Computed values

Calculations on a (100)-oriented surface of AsBaCdF (P4/nmm) (8.8 Å thick) with HSE yield a theoretical band gap of 1.62 eV. With HSE, we obtain for a (100)-oriented surface of Ag₃In (Pmmn) (9.4 Å thick) a theoretical band gap of 0.00 eV. With HSE12s, we obtain for a 2D slab of Se₄Sn₃ (R3̄m) (2 monolayers) a theoretical band gap of 0.00 eV. With HSE, we obtain for a (010)-oriented surface of Ga₂LaPdSi (Imm2) (12.6 Å thick) a theoretical band gap of 0.00 eV. With GGA-PBEsol, we obtain for Ba₂BiCu₂S₅ (C2/m) a theoretical band gap of 0.00 eV. With vdW-DF3-opt1, we obtain for a (110)-oriented surface of PtRu (P4/mmm) (5.7 Å thick) a theoretical band gap of 0.00 eV. Calculations on BaSbO3 (C2/m) with HSE yield a theoretical band gap of 1.40 eV. When BaSbO3 (breathing-distorted cubic perovskite, Fm-3m) is measured, the smallest direct gap is 2.54 eV (powder, 300 K, diffuse reflectance spectroscopy). With LDA, we obtain for a (001) film of Mg6Pt5Ag (about 14 Å thick ({101} on the underlying tetragonal axes)) a theoretical band gap of 0.00 eV. Calculations on a (101)-cut slab of Nb₂Ta₅ (approximately 10 Å thick, {710} in cubic notation, with vanadium replacing the outermost tantalum) with HSE yield a theoretical band gap of 0.00 eV. Calculations on Ga₃InSe₃Te (Cm) with HSE06+D3 yield a theoretical band gap of 1.37 eV. Calculations on AgNi₄PdSn₈ (C2/m) with HSE yield a theoretical band gap of 0.00 eV. With HSE, we obtain for TlZnCl3 (C2/m) a theoretical band gap of 5.14 eV.